First-principles data

Formula  Symmetry  Case  Functional  Remark  Result  measured
In2CdF4  I4/mmm  -  r2SCAN+rVV10  -  ΔH_f -1.99 eV/atom  -
SnSi2O6  C222  -  HSEsol  -  calculated E_gap 5.08 eV  -
rutile NiF2  P42/mnm  +2% biaxial strain in the (001) plane  PBEsol  doubtful  ΔE vs. the undeformed cell 2.821 meV atom⁻¹; half-trace of the in-plane stress tensor (compression negative) 2.340 GPa  -
orthorhombic tridymite (SiO2)  C2221  +2% uniaxial strain along [010], other dimensions held  PBE  -  effective mass of electrons 0.56 mₑ  SiO2 (amorphous): electron mass = 0.5 m_e (film, tunnelling effective mass, thermally grown thin oxide, Fowler-Nordheim tunnelling)
SrCaFe4O8  Imm2  -  PBE+U  -  ΔH_f -2.16 eV/atom  -
TiSF2  P4/mmm  lattice fixed to that of HfSF2  HSE06  -  calculated E_g (direct) 0.672 eV  -
GeSi2S6  C222  -  PBE  doubtful  hole eff. mass (directional harmonic avg.) 1.102 mₑ  -
GaAl3O6  R-3  -  r2SCAN0  -  calculated E_gap 8.09 eV  GaAl3O6 (alloy, R-3c): band gap = 7.88 eV (film, XPS energy-loss onset)